Calculated properties

TiMoSi2 (#25) by DFT (r2SCAN) → formation energy -0.37 eV/atom
Na2AuF (#166) by vdW-DF2 (remark: doubtful: it relaxed to a cell whose proportions differ from the given one's by over 8%) → formation energy -1.71 eV/atom
Cu2PbGe3As6 (#1) by MACE-MPA-0 (machine-learned potential) → formation energy 0.01 eV/atom
CaBi2HfO6 (#146) by WC → formation energy -2.46 eV/atom
WAs2 (#181) by DFT (LDA) → formation energy 0.30 eV/atom
Ti2Ga3B (#44) by MS0 (remark: doubtful: it includes the strain energy of another functional's geometry) → formation energy -0.21 eV/atom
Co5As (Cmmm) by DFT (LDA) (remark: doubtful: it includes the strain energy of another functional's geometry) → formation energy -0.06 eV/atom
Cr4N (#65) by DFT (r2SCAN) → formation energy 0.09 eV/atom
GaSe (#194), started as NiAs type by HSE06+D3(BJ) (remark: doubtful: it includes the strain energy of another functional's geometry) → formation energy -0.42 eV/atom; vs measured: GaSe (P-6m2): formation enthalpy = -159 kJ/mol (298 K)
K2ZrClI3Br2 (#8) by DFT (r2SCAN) → formation energy -1.79 eV/atom
Mg2InN (#166) by DFT (LDA) (remark: doubtful: it includes the strain energy of another functional's geometry) → formation energy -0.64 eV/atom
Sc2NiBi (#38) by r2SCAN+rVV10 → formation energy -0.52 eV/atom
SnPbSi2Te6 (#149) by r2SCAN+rVV10 → formation energy -0.21 eV/atom
Li2ZnGeS2Se2 (#5) by PET-OMAD-S (machine-learned potential) → formation energy -0.82 eV/atom
Sc3CoNiPt (#139) by rev-vdW-DF2 (remark: doubtful: it includes the strain energy of another functional's geometry) → formation energy -0.74 eV/atom
In2BSb3 (#119) by PET-OMAD-S (machine-learned potential) → formation energy 0.27 eV/atom
SrCa3Mg6Ga2 (#160) by SCAN (remark: doubtful: it includes the strain energy of another functional's geometry) → formation energy -0.22 eV/atom
Pb6HgS6Se (#160) by PET-OMat-S (machine-learned potential) (remark: doubtful: it relaxed to a cell whose proportions differ from the given one's by over 8%) → formation energy -0.35 eV/atom
TaGe2 (I4/mmm) by BEEF-vdW → formation energy -0.12 eV/atom
Cs2ZnCl5 (#123) by DFT (PBEsol) → formation energy -1.42 eV/atom
Cs2N3I (#127) by DFT (r2SCAN) → formation energy -0.77 eV/atom
VTa2W3 (#123) by AM05 (remark: doubtful: it includes the strain energy of another functional's geometry) → formation energy -0.06 eV/atom
ordered Ta0.375Nb0.625 (#123) by PET-MAD-S 1.6 (machine-learned potential) → formation energy 0.00 eV/atom
InGaSbP (#129) by r2SCAN+SOC → formation energy 0.06 eV/atom